At the the learned potential PET-MAD, at its own relaxed structure and not DFT's level, tetragonal Li8Sb2Se (I4/mmm, No. 139) shows a volume in a learned potential, at its own relaxed structure of 17.69 Å³ per atom, a formation energy in a learned potential, at its own relaxed structures of -0.899 eV per atom and an energy above rivals in a learned potential, at its own relaxed structures of 31 meV per atom.
At the r2SCAN+rVV10 level, half-Heusler BiLiMg shows a net magnetic moment of 0.0 μB/atom.
At the r²SCAN level, Sc2Mn2Co3Ni (P-4m2) shows a formation energy of -0.3 eV/atom.
According to PBE, rhombohedral Cs6HgP2Te (R-3m, No. 166) has a density of 3.90 g/cm³, an energy above competing phases of 1 meV/atom and a cohesive energy of 1.96 eV/atom.
According to PBE, orthorhombic BeRuSi (Fdd2, No. 43) has a shear modulus of 144.8 GPa and a Young's modulus of 355 GPa.
According to HSE06, KNaF2 (I41/amd) has a net magnetic moment of 0.0 μB/atom.
At the PBE level, tetragonal Nb7Sb (P4/mmm, No. 123) shows a net magnetic moment of 0.0 μB/atom.
According to r²SCAN, cubic LiMnPdSi (F-43m, No. 216) has a largest atomic moment of 3.90 μB, a magnetisation of 0.90 T, a size of the spin polarisation at Fermi level of 37 % and a lead of parallel spins over the best other order of 32.6 meV per magnetic atom.
At the r²SCAN level, rhombohedral O8P2Ra3 (R-3m, No. 166) shows a density of 6.99 g/cm³, an energy above competing phases of -154 meV/atom and a cohesive energy of 5.68 eV/atom.
At the r²SCAN level, rhombohedral AcLaO6Ti2 (R32, No. 155) shows a largest atomic moment of 0.63 μB, a magnetisation of 0.18 T, a size of the spin polarisation at Fermi level of 99 % and a lead of parallel spins over the best other order of 4.3 meV per magnetic atom.
According to r2SCAN+U, Fe2O3 (Cmc21) has a density of 3.33 g/cm³ and an energy above competing phases of 144 meV/atom. In the lab, Fe2O3 (R-3c) shows a density of 5.1 g/cm³ (293 K).
At the r2SCAN+rVV10 level, orthorhombic I6PdPt2 (Pnnm, No. 58) shows a density of 6.79 g/cm³ and a cohesive energy of 2.98 eV/atom.
At the r2SCAN+U level, orthorhombic AgCdCrF5 (Pmmm, No. 47) shows a volume of 18 Å³/atom.
At the r2SCAN+rVV10 level, TiMoBr6 (F222) shows a calculated least direct gap of 0.66 eV.
At the r²SCAN level, hexagonal B2Ce3Ni13 (P6/mmm, No. 191) shows a volume of 13 Å³/atom.
At the r²SCAN level, hexagonal CaNi2Zn3 (P6/mmm, No. 191) (spin-unpolarized) shows a density of 6.36 g/cm³, a cohesive energy of 2.94 eV/atom and a states at Fermi level of 0.50 per eV per atom.
At the r2SCAN+rVV10 level, monoclinic vanadium(V) oxide (V2O5) (P21/m, No. 11) shows a volume of 14 Å³/atom. In experiments on V2O5 (Pmmn), the volume is 12.65 Å³/atom (diffraction).
According to r²SCAN, monoclinic H4NNa (Cc, No. 9) has a density of 1.13 g/cm³ and a cohesive energy of 2.81 eV/atom.
According to r2SCAN+rVV10, Ho(OH)3 (R3) has a volume of 12 Å³/atom. When Ho(OH)3 (P63/m) is measured, the volume is 8.63 Å³/atom (diffraction).
At the PBEsol level, Cs3TlF6 (R-3c) shows a formation energy of -2.4 eV/atom.
According to r2SCANh, orthorhombic CuK2NbS4 (Fddd, No. 70) has a calculated least direct gap of 2.78 eV, a density of 2.84 g/cm³ and an energy above competing phases of 9 meV/atom.
According to r2SCAN+rVV10, Sr(OCN)2 (Fdd2) has a formation energy of -1.3 eV/atom.
At the r²SCAN level, monoclinic rhodium oxyhydroxide (RhO2H) (C2/m, No. 12) shows a net magnetic moment of 0.0 μB/atom.
According to r²SCAN, orthorhombic B2C5U5 (Cmmm, No. 65) (remark: the magnetic order is undecided) has a net magnetic moment of 0.0 μB/atom.